First-principles data

Ga2Ge2O7 (C2/c, No. 15) | SevenNet-l3i5 (machine-learned potential) | cell volume per atom 12.6 A^3/atom
Sr2LaTaO6 (C2/m, No. 12) | DFT (r2SCAN) | cell volume per atom 15.2 A^3/atom
face-centered cubic palladium | MEAM (force field) | cell volume per atom 14.7 A^3/atom [experiment: volume = 14.75 Å³/atom (diffraction)]
BaSr2O3 (Immm) | hybrid DFT (HSE06) | cell volume per atom 18.5 A^3/atom
ZrNiAuAl (P-3m1, No. 164) | EAM (force field) | cell volume per atom 17.8 A^3/atom
Co5Si3 (Cmmm, No. 65) | DFT (LDA) (remark: doubtful) | cell volume per atom 10.0 A^3/atom
Cs2AgCl7 (I4/mmm, No. 139) | DFT (r2SCAN) | cell volume per atom 31.2 A^3/atom
LaMn3Rh3P4 (P-6m2, No. 187) | PET-OMat-S (machine-learned potential) | cell volume per atom 14.1 A^3/atom
Ta5Mo (C2/m, No. 12) | EAM (force field) | cell volume per atom 17.6 A^3/atom
CsMgAgS2 (Cmme, No. 67) | hybrid DFT (HSE06) | cell volume per atom 28.2 A^3/atom
Cd2HgTe3 (Pmn21) | DFT-PBEsol | cell volume per atom 34.3 A^3/atom
BaSeS (Cmcm) | r2SCAN+D3(BJ) | cell volume per atom 30.3 A^3/atom
CdZn3STe3 (Amm2) | MACE-MPA-0 (machine-learned potential) | cell volume per atom 28.8 A^3/atom
VHfTaO6 (P42nm, No. 102) | hybrid DFT (HSE06) | cell volume per atom 11.6 A^3/atom
YAgSTe (C2/m, No. 12) | DFT (r2SCAN) | cell volume per atom 25.8 A^3/atom
HfZrTaWSi2 (Pmn21, No. 31) | DFT-PBEsol | cell volume per atom 16.9 A^3/atom